formula	symmetry	system	measured	theory	remark	result
Mg5Pb	R32	neutral Mg vacancy (next to 9 Mg and 3 Pb), 24-atom cell, Mg-rich	-	PBE+D3(BJ)	doubtful: it includes the strain energy of another functional's geometry	defect formation energy 0.61 eV
4H-germanium	P63/mmc	substitutional P dopant (site 1 of 2), 3.12% P	-	GGA-PBE	-	lattice constant a 4.085 Å; lattice constant c 13.28 Å; mean distance from the doped site to its 4 nearest neighbours 2.476 Å; change in volume per atom 0.095 %
calcium difluoride (CaF2)	Fm-3m	(111) surface plane, 15.7 Å film	-	r²SCAN	-	electron affinity 0.85 eV
In6Te3Se2S	Cm	sheet, 2 layers	-	PBE+D3(BJ)	-	mean distance to the nearest neighbour 2.721 Å; height between the outermost atoms 26.56 Å; mean spacing of the layers 13.90 Å
ordered ZrSi0.5Ge0.5	P21/m	-	-	SevenNet-l3i5 (machine-learned potential)	-	volume 18.4 Å³ per atom
(11-20) InGa3As2Sb2 surface	P3m1	4.3 Å film	-	r²SCAN	-	electron affinity 3.76 eV
(001) rock-salt scandium mononitride surface	Fm-3m	6.7 Å film	bulk ScN (Fm-3m): band gap 0.9 eV	LDA	-	calculated band gap 0.00 eV
Al2Cu	-	(100) surface slab, about 13 Å thick, with Ni for the outermost Cu	-	GGA-PBE	-	mean distance to the nearest neighbour 2.554 Å; height between the outermost atoms 11.31 Å; distance from a replaced site to the nearest atom of the rest of the film 2.475 Å
enargite (Cu3AsS4)	-	substitutional Mg impurity at the Cu site (site 1 of 2), 1 in 12	-	GGA-PBE	-	lattice constant a 7.556 Å; lattice constant b 6.515 Å; lattice constant c 6.233 Å; mean distance from the doped site to its 4 nearest neighbours 2.470 Å; change in volume per atom 2.539 %
Ti3Nb	I4/mmm	-	-	PET-OMAD-S (machine-learned potential)	-	energy of formation 0.07 eV per atom
CaLi2	I4/mmm	(100) surface, 13.3 Å film	-	GGA-PBEsol	-	work function 2.94 eV
(110) 3C-carborundum surface	-	9.2 Å film, hydrogen-capped	-	GGA-PBE	doubtful: it includes the strain energy of another functional's geometry	surface energy relative to the bulk and H2 molecules -0.073 J/m²
ordered Ta0.25Nb0.75	Fm-3m	-	-	PET-MAD-S 1.6 (machine-learned potential)	-	bulk modulus 112 GPa
InAlO3	R3c	substitutional Ga impurity at the Al site, 1 in 8	-	LDA	-	lattice constant a 5.125 Å; lattice constant c 13.27 Å; mean distance from the doped site to its 6 nearest neighbours 1.980 Å; change in volume per atom 1.078 %
TaNbC	P3m1	substitutional vanadium impurity at the Nb site, 1 in 9	-	r²SCAN	-	substitution energy 0.38 eV
lithium magnesium nitride (LiMgN)	-	(101) surface slab, about 12 Å thick, with Cu for the outermost Li	-	HSE	-	electron affinity 1.98 eV
tetragonal lead titanium oxide	P4mm	neutral Pb self-interstitial, 30-atom cell, from the pure elements	-	PET-OMat-S (machine-learned potential)	doubtful: it relaxed to a cell whose proportions differ from the given one's by over 8%	defect formation energy 5.95 eV
BiInSe2Te	R3m	-	-	PBE+D3(BJ)	-	calculated band gap 0.44 eV
Y4SeSTe4	Imm2	-	-	PET-OMat-S (machine-learned potential)	-	bulk modulus 45 GPa
L12 PtAu3	-	-	-	EAM (force field)	-	energy of mixing from Pt and Au in the Fm-3m structure 24.44 meV/atom
(110) β-lutetium disilicate surface	-	5.3 Å film	-	GGA-PBEsol	-	mean distance to the nearest neighbour 1.726 Å; distance between the film's outermost nuclei 4.100 Å; shortest distance between two atoms 1.620 Å
Cd2HgSTe2	P3m1	substitutional Br impurity at the Te site (next to 1 Cd and 3 Hg), 1 in 8	-	r²SCAN	-	substitution energy 0.00 eV
TiCo2Mn	Fm-3m	(110) surface, 4.0 Å film	-	LDA	-	mean distance to the nearest neighbour 2.301 Å; distance between the film's outermost nuclei 2.216 Å; shortest distance between two atoms 2.284 Å
(001) trirutile magnesium ditantalate surface	-	9.2 Å film	MgTa2O6 (P42/mnm): optical gap 4.28 eV (at an unstated temperature, from the absorption edge in transmission, on a single crystal)	LDA	-	calculated smallest direct gap 2.489 eV